DFT results

compound, symmetry, system, theory, remark, result, measured
tetragonal BaTiO3, P4mm, -1.6% biaxial strain in the (110) plane, SOGGA, -, lowest optical phonon at the zone centre (negative if imaginary) -106.7 cm⁻¹; mean electronic relative permittivity 6.605; long-wavelength refractive index (mean over directions) 2.570, "unstrained BaTiO3 (P4mm): electronic permittivity = 5.4; unstrained BaTiO3 (perovskite, P4mm): refractive index = 2.4"
BiLi2Rb, Pmmn, -, SevenNet-0 (machine-learned potential), -, formation energy -0.47 eV per atom, -
BiSeI, P63mc, -, DD-RSH-CAM, -, calculated smallest direct gap 2.380 eV, "BiSeI (Pnma): smallest direct gap = 1.39 eV (film, room-temperature photoluminescence peak)"
RuCuCaSi2, I-4m2, -, r2SCAN-L, -, formation energy -0.49 eV per atom, -
Cu2AgFrSe2, C2/m, -, DFT (r2SCAN), -, lowest optical phonon at the zone centre (negative if imaginary) 43.90 cm⁻¹; mean electronic relative permittivity 4.773; long-wavelength refractive index (mean over directions) 2.185, -
SrBa2O3, Immm, -1.5% [010] uniaxial strain, rigid-ion Morse (force field), -, "energy relative to the unstrained cell 1.993 meV/atom; uniaxial stress, positive in tension -2.254 GPa", -
Al3Pt2, R-3m, -, optB88-vdW, doubtful: it includes the strain energy of another functional's geometry, formation energy -0.65 eV per atom, Al3Pt2 (P-3m1): formation enthalpy = -475 kJ/mol (quoted from the de Boer and Pretorius compilations)
Ca4As2BrI, R-3m, -, DFT-LDA, -, volume 27.7 Å³ per atom, -
zinc-blende GaSb, F-43m, -1.2% biaxial strain in the (111) plane, PET-MAD-S 1.6+D3(BJ) (machine-learned potential), -, "energy relative to the unstrained cell 2.969 meV/atom; mean in-plane stress, positive in tension -1.438 GPa", -
Hf2S, P63/mmc, ε_biax = +0.75% in the (0001) plane, rSCAN, -, "density of states within about 0.2 eV of the Fermi level 0.392 states/eV per atom; energy relative to the unstrained cell 1.245 meV/atom; mean in-plane stress, positive in tension 1.822 GPa", -
tetrataenite (FeNi), -, +2.4% shear deformation between [001] and [100], hybrid DFT (HSE06), doubtful: it relaxed to a cell whose proportions differ from the given one's by over 8%; without LO-TO splitting, highest zone-center phonon 260 cm⁻¹, -
CdZn2Fe9, Cmmm, -, hybrid DFT (HSE06), doubtful: it includes the strain energy of another functional's geometry, energy of mixing from Fe3Zn and Fe3Cd in the P4/mmm structure 90.32 meV/atom, -
rosiaite-type CaSb2O6, -, -, mBJ, doubtful, hole mass (harmonic mean over directions) 4.180 m_e, -
Pb3RhLa, I4mm, -, PET-OMAD-S (machine-learned potential), -, formation energy -0.31 eV per atom, -
Al2Ga3P3Sb2, Imm2, -, DFT (r2SCAN), -, formation energy -0.42 eV per atom, -
CdMgCs2AsP, I212121, -, hybrid DFT (HSE06), -, mean distance from As to its 4 nearest neighbours 2.776 Å, -
CdCN2, C2/m, -, hybrid DFT (HSE06), -, calculated band gap 3.44 eV, -
SnBaO3, R-3, -, DFT (r2SCAN), -, static dielectric constant 12.5, "SnBaO3 (Pm-3m): static permittivity = 18 (298 K, at 2.5 MHz)"
ZnTe, -, +2.4% [001] uniaxial strain, DD-RSH-CAM, -, calculated smallest direct gap 2.319 eV, "unstrained ZnTe (cubic, F-43m): band gap = 2.26 eV (300 K)"
EuGe2-type BaSi2, -, -, rMS-RPBEl, -, volume 25.7 Å³ per atom, volume = 25.20 Å³/atom (diffraction)
CuSiO3, Pmma, +3% [010] uniaxial strain, PET-OMat-S+D3(BJ) (machine-learned potential), not the ground state, lowest optical phonon at the zone centre (negative if imaginary) 71.09 cm⁻¹, -
Ga7P3Bi2Sb2, R3m, -, PET-OMAD-S (machine-learned potential), without LO-TO splitting, highest zone-center phonon 342 cm⁻¹, -
Zn2Mg2S3Te, P3m1, -, DFT-LDA, -, elastic constant C44 16.42 GPa; Poisson's ratio (Hill average) 0.348; longitudinal speed of sound in a polycrystal 4.912 km/s; transverse speed of sound in a polycrystal 2.369 km/s; elastic Debye temperature 281.5 K, -
BaRhAu2, R-3m, -, MACE-MPA-0 (machine-learned potential), -, formation energy -0.34 eV per atom, -